Simulation summary

Ba15AgW7ReO40 (space group Cm) was studied in hybrid DFT (HSE06), where its volume equals 15.3 Å³ per atom.
orthorhombic MgGeN2 (space group Pna21) was studied in r²SCAN+rVV10, where its volume equals 11.7 Å³ per atom.
Within hybrid DFT (HSE06), TlZn2RhSe4 (space group P-3m1) is found to have a volume of 23.1 Å³ per atom.
BaNaB3O6 (space group C2221) was studied in DFT (r2SCAN), where its volume equals 13.2 Å³ per atom.
Nd6PbGe2S14 (space group P3) was studied in DFT (r2SCAN), where its volume equals 23.4 Å³ per atom.
Within DFT (r2SCAN), the Gd-In compound Gd3In5 (space group Cmcm) is found to have a volume of 26.3 Å³ per atom.
the lithium hafnium nitride Li2HfN2 (space group P63mc) was studied in DFT (r2SCAN), where its volume equals 10.1 Å³ per atom.
Within HSEsol, AgSc23Te12S24 (space group Pmm2) is found to have a volume of 24.4 Å³ per atom.
Within DFT-PBEsol, Zr2NbCTe (space group Cmcm) is found to have a volume of 17.6 Å³ per atom.
IrNi7As7TeSe8 (space group P1) was studied in OFR2, where its volume equals 16.9 Å³ per atom.
Within r²SCAN+rVV10, K2Bi2Ti3O10 (space group Aea2) is found to have a volume of 13.2 Å³ per atom.
La2OCl4 (space group P21/m) was studied in DFT (r2SCAN), where its volume equals 23.6 Å³ per atom.
K2Pb2Si2O7 (space group P-3m1) was studied in DFT (r2SCAN), where its volume equals 16.3 Å³ per atom.
Ca3Ni3Bi4 (space group I-43d) was studied in r²SCAN+rVV10, where its volume equals 23.3 Å³ per atom.
Al9Nb2Zr4Mg2Sc2 (space group P-6m2) was studied in DFT (r2SCAN), where its volume equals 18.4 Å³ per atom.
Within r²SCAN+U, Fe15CdMgGe7O32 (space group R3m) is found to have a volume of 10.8 Å³ per atom.
GeTe2 (space group P-3m1) was studied in r²SCAN+rVV10, where its volume equals 27.1 Å³ per atom.
PbGe2O6 (space group P-31m) was studied in r²SCAN+rVV10, where its volume equals 10.7 Å³ per atom.
the Ni-Zn compound Ni9Zn11 (space group P4/m) was studied in DFT (r2SCAN), where its volume equals 11.8 Å³ per atom.
Within r²SCAN+rVV10, CdCN2 (space group R-3m) is found to have a volume of 13.0 Å³ per atom. As measured, it has a volume of 13.10 Å³/atom (diffraction).
Within r²SCAN+rVV10, the Na-Sr-Hf-Zn compound NaSr2Hf4Zn12 (space group R3m) is found to have a volume of 20.4 Å³ per atom.
Tl31CuP16O56 (space group P3) was studied in DFT (r2SCAN), where its volume equals 16.9 Å³ per atom.
Within DFT (r2SCAN), Co48Si23C (space group Pm) is found to have a volume of 10.4 Å³ per atom.
M-type TaYO4 was studied in DFT (r2SCAN), where its volume equals 12.3 Å³ per atom. Measurements on TaYO4 (P2/c) find a volume of 12.25 Å³/atom (diffraction).